First-principles data

With MACE-MPA-0 (machine-learned potential), we obtain for ordered MnGa₀.₇₅Al₀.₂₅ in Pmmm a volume of 13.7 Å³/atom.

Calculations on Pb₂SiC in Pmm2 (uniaxial strain ∥ [001]: -1.2%) with SCAN yield a density of states within about 0.2 eV of the Fermi level of 0.326 states/eV per atom and a mean Fermi velocity of 8.951 10⁵ m/s.

Calculations on AlH₂F in P4/mmm (with the lattice vectors of GaH₂F) with DFT-r2SCAN (remark: doubtful: two programs disagree under PBEsol) yield a lowest optical phonon at the zone centre (negative if imaginary) of -51.56 cm⁻¹.

With DFT-PBEsol, we obtain for Co₃NiCu₂ in Cm (uniaxial strain ∥ [010]: +2%) a density of states within about 0.2 eV of the Fermi level of 1.000 states/eV per atom, a spin polarisation near the Fermi level of -64.96 % and a largest spin moment on one atom of 1.701 μB.

With DFT (LDA), we obtain for orthorhombic lithium selenogallate a volume of 22.5 Å³/atom. In the lab, it shows a volume of 22.98 Å³/atom (diffraction).

With PET-OMat-S (machine-learned potential), we obtain for ordered Sn₀.₃₇₅Ge₀.₃₇₅Si₀.₂₅ in P3m1 a volume of 27.3 Å³/atom.

With DFT (LDA), we obtain for TaPF in P3m1 (uniaxial strain ∥ [1-100]: +1%) a density of states within about 0.2 eV of the Fermi level of 0.636 states/eV per atom, a mean Fermi velocity of 3.821 10⁵ m/s, an energy relative to the unstrained cell of 0.739 meV/atom and a uniaxial stress, positive in tension of 1.410 GPa.

Calculations on InAlO3 in R3c with DFT-PBE yield a shear modulus (Hill average) of 96.03 GPa, a Young's modulus (Hill average) of 241.3 GPa, an elastic constant C11 of 351.2 GPa, an elastic constant C12 of 140.0 GPa and an elastic constant C13 of 77.64 GPa.